Calculated properties

DFT (PBEsol) predicts that Mg4Sr4Ba (space group I4/mmm) has a formation energy from the elements of 0.01 eV atom⁻¹. DFT (PBEsol) predicts that Fe2CuAgO4 (space group P-6m2) (remark: doubtful: it relaxed to a cell whose proportions differ from the given one's by over 8%) has a formation energy from the elements of -0.96 eV atom⁻¹. r2SCAN meta-GGA predicts that Ta2WGe2 (space group P4/mbm) has a formation energy from the elements of -0.11 eV atom⁻¹. PET-MAD-S 1.6 (machine-learned potential) predicts that ordered Ag2Sn0.5Ge0.5SeTe2 (space group Cm) has a formation energy from the elements of -0.16 eV atom⁻¹. optB88-vdW gives In6N4PAs (space group P3m1) a formation energy from the elements of -0.03 eV atom⁻¹. DFT (PBEsol) predicts that Ga2IrPtBa (space group I-4m2) has a formation energy from the elements of -0.60 eV atom⁻¹. MACE-MPA-0 (machine-learned potential) gives ordered LaTa0.5Nb0.5N2O (space group Pm) a formation energy from the elements of -2.01 eV atom⁻¹. SOGGA predicts that Bi2VZr3Sc3 (space group P-62m) has a formation energy from the elements of -0.28 eV atom⁻¹. DFT-LDA predicts that CoNiCu (space group P4/nmm) (remark: doubtful: it includes the strain energy of another functional's geometry) has a formation energy from the elements of 0.03 eV atom⁻¹. MS-PBEl gives Tl2ZnSnSe4 (space group I-42m) a formation energy from the elements of -0.42 eV atom⁻¹. r2SCAN meta-GGA gives Nb5Ta4Co (space group P4/mmm) a formation energy from the elements of 0.02 eV atom⁻¹. SevenNet-l3i5 (machine-learned potential) predicts that Y4PtGa3 (space group Imm2) has a formation energy from the elements of -0.81 eV atom⁻¹. MACE-MPA-0 (machine-learned potential) gives TaWC2 (space group Imm2) a formation energy from the elements of -0.21 eV atom⁻¹. DFT (PBEsol) predicts that Pb2Sn2Zn2Ba3 (space group Cm) has a formation energy from the elements of -0.51 eV atom⁻¹. r2SCAN+rVV10 gives SnZrHf2Se8 (space group C2/m) a formation energy from the elements of -1.23 eV atom⁻¹. DFT-LDA gives Al2B6N5P3 (space group P3m1) (remark: doubtful: it includes the strain energy of another functional's geometry) a formation energy from the elements of -0.69 eV atom⁻¹. HSE06 hybrid DFT gives Al5Mo (space group P321) a formation energy from the elements of -0.27 eV atom⁻¹. LAK gives SnAsO4 (space group I-4m2) (remark: doubtful: it includes the strain energy of another functional's geometry) a formation energy from the elements of -1.39 eV atom⁻¹. MS2 predicts that bismuth monosulfide (space group P-3m1) (remark: doubtful: it includes the strain energy of another functional's geometry) has a formation energy from the elements of -0.29 eV atom⁻¹. r2SCAN meta-GGA gives Al5Rh2Ta (space group I4/mmm) a formation energy from the elements of -0.72 eV atom⁻¹. DFT-LDA predicts that CoMg2Ca (space group Cmcm) (remark: doubtful: it includes the strain energy of another functional's geometry) has a formation energy from the elements of 0.10 eV atom⁻¹. PET-OMat-S (machine-learned potential) gives In3Al2Sb4As (space group Imm2) a formation energy from the elements of -0.14 eV atom⁻¹. optB88-vdW predicts that BaCs2O2 (space group P-1) (remark: doubtful: it includes the strain energy of another functional's geometry) has a formation energy from the elements of -1.98 eV atom⁻¹. TM predicts that BaPAs (space group P21/m) (remark: doubtful: it includes the strain energy of another functional's geometry) has a formation energy from the elements of -0.81 eV atom⁻¹. DFT-LDA predicts that GeSb2S2Te2 (space group Pmm2) (remark: doubtful: it includes the strain energy of another functional's geometry) has a formation energy from the elements of -0.09 eV atom⁻¹. HSE06 hybrid DFT gives Cu2CaTe2 (space group P-3m1) a formation energy from the elements of -0.83 eV atom⁻¹. r2SCAN meta-GGA predicts that Nb3W2C5 (space group R-3m) has a formation energy from the elements of -0.32 eV atom⁻¹. HSE06 hybrid DFT predicts that Be4MgSSe4 (space group R3m) has a formation energy from the elements of -1.00 eV atom⁻¹. r2SCAN meta-GGA predicts that HfCs2Cl4Br2 (space group C2/m) has a formation energy from the elements of -2.23 eV atom⁻¹. RPA@r2SCAN predicts that CIN (space group R3m) has a formation energy from the elements of 0.48 eV atom⁻¹. In the lab, it shows a formation enthalpy of 164.8 kJ/mol (solid-phase standard enthalpy of formation). DFT (PBEsol) gives B5P2As2Sb (space group R3m) a formation energy from the elements of -0.02 eV atom⁻¹. r2SCAN meta-GGA gives InScS3 (space group P2/m) a formation energy from the elements of -1.19 eV atom⁻¹.